Calculated properties

## K5AuO2Se (space group P4/mmm)
SCAN+rVV10 results
calculated energy gap: 1.5 eV

## Cu2HgTiSe2Te2 (space group C2)
MACE-MPA-0 (machine-learned potential) results
remark: without LO-TO splitting
highest optical phonon frequency at Γ: 269 cm^-1

## CaBePH (space group P3m1)
DFT (PBEsol) results
compression modulus: 75 GPa

## C4H9Cl2F3O3PTeSb (space group P21/c)
r2SCAN+D3(BJ) results
remark: without LO-TO splitting
highest optical phonon frequency at Γ: 3175 cm^-1

## scandium monotelluride (space group P6_3/mmc), +0.75% biaxial strain in the (10-10) plane
MACE-MPA-0 (machine-learned potential) results
strain energy E_s: 0.852 meV atom⁻¹
⟨σ_∥⟩ (tension positive): 0.711 GPa

## Y6NbS12 (space group R-3)
DFT (r2SCAN) results
calculated energy gap: 0.0 eV

## Ti2Pt3Ni3 (space group Pmmm), +1% uniaxial strain along [010]
DFT (PBEsol) results
strain energy E_s: 0.938 meV atom⁻¹
uniaxial stress σ (positive in tension): 2.519 GPa

## C9H6FeO8 (space group P-1), at 1 GPa
r2SCAN+D3(BJ) results
volume: 11 Å3/atom
observed: C9H6FeO8 (P-1) at ambient pressure: volume = 11.81 Å³/atom (100 K, diffraction)